Computed values

GaAl2AsSb2 (Pm), +1.5% shear strain between [010] and [100] by HSE06@PBE → theoretical smallest direct gap 1.035 eV
Cs2LiSbI6 (Fm-3m), +0.75% biaxial strain in the (001) plane by r2SCAN (remark: doubtful) → hole mass (harmonic mean over directions) 0.931 m_e
WS3 (P4/ncc) by HSE06 → theoretical band gap 1.46 eV
Pb2ZrSnO6 (Pmm2), on the lattice of Pb2TiSnO6 by SCAN → theoretical smallest direct gap 2.930 eV
SnSi3CGe3 (Pmm2) by LDA → density of states within about 0.2 eV of the Fermi level 0.128 states/eV per atom
BaMnO3 (R3m), +3% biaxial strain in the (0001) plane by r2SCAN → lattice constant a 5.836 Å, lattice constant c 20.67 Å, density 5.890 g/cm³, mean distance to the nearest neighbour 2.112 Å, shortest distance from Ba to its first shell of neighbours 2.908 Å, longest distance from Ba to its first shell of neighbours 2.985 Å [observed: unstrained BaMnO3 (β, hexagonal, P63/mmc): density 6.11 g/cm³ (X-ray density)]
CsPbI3 (I4/mcm) by PBEsol → volume 47.1 Å³ per atom [observed: CsPbI3 (Pnma): volume 44.51 Å³/atom (295 K, diffraction)]
In3Al3P3Sb2As (P1) by r2SCAN → formation energy -0.40 eV per atom